Calculated properties

Compound	Space group	System	Functional	Remark	Result	measured
Rb2PdF6	P-3m1	on the lattice of K2PdF6	DFT-PBEsol	-	frequency of the lowest Γ-point optical mode (negative values denote imaginary frequencies) 86.16 cm^-1; average high-frequency dielectric constant 2.709; n<sub>avg</sub> (long-wavelength limit, mean over directions) 1.646; n<sub>e</sub> − n<sub>o</sub> -0.047	-
Y2Co2CSi2	C2/m	at 1.5 GPa	rMS-RPBEl	-	electronic DOS in a window of about ±0.2 eV centered on the Fermi energy 0.573 states/eV per atom	-
Al1 Cu4 Ga1 S6	Cm, No. 8	-	MS-B86bl	-	electronic DOS in a window of about ±0.4 eV centered on the Fermi energy 0.519 states/eV per atom	-
Ag1 Mn1 O2	C2/m, No. 12	+1% biaxial strain in the (100) plane	DFT (r2SCAN)	not the ground state	largest atomic spin magnetic moment 3.490 μB; E(ε) − E(0) 1.564 meV/atom; avg. in-plane stress (+ = tension) 2.002 GPa	-
Ca2Co3Au	R-3m	-2% biaxial strain in the (10-10) plane	PBEsol+DMFT	-	maximum dynamically screened moment of a d shell in the paramagnetic state 0.868 μB; largest instantaneous d-shell magnetic moment 1.568 μB; quasi-particle mass in units of the bare band mass 2.984	-
Ag1 Al3 Ti4	I4/mmm, No. 139	-	DFT (r2SCAN)	-	mass density 4.880 g cm⁻³; avg. NN distance r<sub>NN</sub> 2.777 Å; a-axis length 3.928 Å; unit-cell edge length c 16.78 Å; mean distance between the titanium site and the 8 closest atoms 2.793 Å	-
As2 B1 Ga1 In2 Sb2	Pmm2, No. 25	-	DFT (LDA)	-	atomic volume 24.9 Å3/atom	-
YTeH	P63/mmc	-	PET-OMat-S (machine-learned potential)	-	frequency of the lowest Γ-point optical mode (negative values denote imaginary frequencies) 92.71 cm^-1	-
Ag1 Mo1 Rh1 W1	Pmmm, No. 47	-	MACE-MPA-0 (machine-learned potential)	-	arithmetic mean of the Voigt and Reuss shear moduli 62.40 GPa; isotropic Young's modulus in the Voigt–Reuss–Hill (VRH) scheme 172.6 GPa; Poisson's ratio ν<sub>H</sub> in the Hill approximation 0.383; v<sub>L</sub> (polycrystal) 5.013 km/s; polycrystalline transverse sound velocity 2.183 km/s; elastic Debye temperature θ<sub>D</sub> 294.1 K	-
Rh2AgIn	P4/mmm	-	r2SCAN+SOC	-	formation energy from the elements -0.08 eV per atom	-
scheelite-type YVO<sub>4</sub>	-	+1% uniaxial strain along [001]	DFT (r2SCAN)	-	a-axis length 5.015 Å; unit-cell edge length c 11.31 Å; mass density 4.758 g cm⁻³; avg. NN distance r<sub>NN</sub> 1.826 Å; shortest V–X distance (X in the first shell) 1.722 Å; longest V bond length in the first coordination shell 1.722 Å	unstrained YVO4 (I41/a): a = 5.04, c = 11.24 Å (powder, X-ray diffraction); unstrained YVO4 (I41/amd): density = 4.23 g/cm³ (single crystal, 300 K)
cubic perovskite BaFeO<sub>3</sub>	-	-1.2% biaxial strain in the (111) plane	HISS	-	frequency of the lowest Γ-point optical mode (negative values denote imaginary frequencies) 179.0 cm^-1	-
B2 Cu1 Pt1 Rh4 Sc2	I4/mmm, No. 139	-	r2SCAN+SOC	-	formation energy from the elements -0.71 eV per atom	-
Sn1 Ta3	Cmmm, No. 65	-	SOGGA	-	atomic volume 18.1 Å3/atom	Sn1 Ta3 (Pm-3n): volume = 18.36 Å³/atom (diffraction)
Br1 Cs1 F6	R-3m, No. 166	+2.25% biaxial strain in the (11-20) plane, other dimensions held	PET-OMat-S+D3(BJ) (machine-learned potential)	-	frequency of the lowest Γ-point optical mode (negative values denote imaginary frequencies) -35.02 cm^-1	-
SiC	P3m1	-1.5% uniaxial strain along [11-20]	hybrid DFT (HSE06)	-	atomic volume 10.2 Å3/atom	unstrained SiC (R3m): volume = 10.33 Å³/atom (diffraction)
C1 Hf1 N3 Ti3	Pm-3m, No. 221	-	DFT-PBEsol	-	calculated bandgap 0.00 eV	-
Cu2 Si1	Immm, No. 71	-	DFT-PBEsol	-	electronic DOS in a window of about ±0.2 eV centered on the Fermi energy 0.261 states/eV per atom; average v<sub>F</sub> 8.707 10⁵ m/s; arithmetic mean of the Voigt and Reuss shear moduli 51.55 GPa; isotropic Young's modulus in the Voigt–Reuss–Hill (VRH) scheme 139.1 GPa; intraband plasma frequency ω<sub>p</sub> (isotropic average) 7.438 eV; direction-averaged ρλ 8.754 10⁻¹⁶ Ω m²	-
Ba1 F1 Ge1 Sc1	P4/nmm, No. 129	+1% biaxial strain in the (110) plane	BEEF-vdW	-	E(ε) − E(0) 1.011 meV/atom; avg. in-plane stress (+ = tension) 0.721 GPa	-
Sc3C2	P-3m1	-	TM	-	electronic DOS in a window of about ±0.2 eV centered on the Fermi energy 0.570 states/eV per atom	-
Cl1 Lu1 O4 Sb2	P4/mmm, No. 123	+2.4% biaxial strain in the (100) plane	DFT (r2SCAN)	-	frequency of the lowest Γ-point optical mode (negative values denote imaginary frequencies) 60.18 cm^-1; average high-frequency dielectric constant 5.389; n<sub>avg</sub> (long-wavelength limit, mean over directions) 2.321	-
Al2 Mg2 S3 Te2	P-3m1, No. 164	-2.4% biaxial strain in the (0001) plane, other dimensions held	HSE06+D3	without LO-TO splitting	top zone-centre optical mode 588 cm^-1	-
Al3 As1 Bi3 In1	R3m, No. 160	-	PBEsol+D3(BJ)	-	electronic DOS in a window of about ±0.2 eV centered on the Fermi energy 0.075 states/eV per atom	-
Mo3 V1	Fm-3m, No. 225	-	DFT (r2SCAN)	-	bulk modulus B<sub>0</sub> 257 GPa	-
Ge3 Se2 Sn1 Te2	R3m, No. 160	-	r2SCAN+rVV10	-	a-axis length 4.119 Å; unit-cell edge length c 42.69 Å; mass density 5.953 g cm⁻³; avg. NN distance r<sub>NN</sub> 2.779 Å	-
VInSbF6	P3	-	rVV10	-	magnetization M 0.33 μB/atom	-
D1a WNi<sub>4</sub>	-	-2.4% uniaxial strain along [110]	MEAM (force field)	-	atomic volume 11.6 Å3/atom	unstrained WNi4 (I4/m): volume = 11.67 Å³/atom (diffraction)
Al1 Ga1 In4 N6	Pm, No. 6	+2% uniaxial strain along [100], other dimensions held	DFT (r2SCAN)	-	frequency of the lowest Γ-point optical mode (negative values denote imaginary frequencies) 80.30 cm^-1	-
La1 Ru1 Sn3	I4mm, No. 107	-	DFT-PBEsol	-	C<sub>33</sub> 129.2 GPa; C<sub>44</sub> 22.63 GPa; intraband plasma frequency ω<sub>p</sub> (isotropic average) 3.506 eV; intraband plasma frequency ω<sub>p</sub> (E ∥ ab) 3.025 eV; Drude plasma energy ħω_p along the c axis 4.309 eV; direction-averaged ρλ 22.11 10⁻¹⁶ Ω m²	-
B1 Ca1 Cs1 N2	I-4m2, No. 119	-	DFT (r2SCAN)	-	electron effective mass m* 0.49 mₑ	-
hexagonal FeGe	P6/mmm, No. 191	-	PBEsol+DMFT	-	calculated bandgap 0.00 eV	band gap = 0 eV (hexagonal kagome (CoSn type), metallic, no gap)
As1 Ga1 In4 N4	Cm, No. 8	-	hybrid DFT (HSE06)	-	atomic volume 16.5 Å3/atom	-